Ca₃YPt₄ in I4/mmm, No. 139, +1.5% uniaxial strain along [001] by r2SCAN+D3(BJ) → V/N 20.5 Å³/atom
SnGe₄Se₃Te₂ in I4mm, No. 107, -1% biaxial strain in the (110) plane by MACE-MPA-0 (machine-learned potential) → energy relative to the unstrained structure 1.812 meV atom⁻¹, average in-plane stress (tensile positive) -1.147 GPa
ZnCu₃S₄ in P-43m, No. 215 by LDA (VWN) → electronic density of states near the Fermi level (within about 0.2 eV) 0.665 states/eV per atom
Ca₂PtSn in Cmc2₁, No. 36 by PBEsol → E_f -0.82 eV atom⁻¹
Mg₃Hg₅S₈ in R3m, No. 160, at 2 GPa by r2SCAN → hole conductivity effective mass (directional harmonic mean) 0.307 m_e
Hf₂FePtSb₂ in I-42d, No. 122, +1.2% biaxial strain in the (001) plane by r2SCAN (remark: doubtful) → hole conductivity effective mass (directional harmonic mean) 0.406 m_e
TiWSi₄ in P4/nmm, No. 129 by vdW-DF-cx → theoretical electronic band gap 0.00 eV
Sr₄IrAg₃ in R-3m, No. 166 by r2SCAN → incompressibility 38 GPa
Nb3Ru2Mo3 in Immm by MACE-MPA-0 (machine-learned potential) → lowest zone-center optical phonon frequency (negative if imaginary) 60.80 cm⁻¹
luzonite Cu₃AsS₄, +2.4% biaxial strain in the (100) plane by PBEsol → V/N 18.1 Å³/atom; vs experiment: unstrained Cu3AsS4 (Pmn21): volume 18.37 Å³/atom (diffraction)
C₇H₄BrNO in P2₁, No. 4, at 2 GPa by r2SCAN0 → theoretical direct band gap 4.350 eV
Au₃SbO₄ in P-43n, No. 218 by PBEsol → E_f -0.12 eV atom⁻¹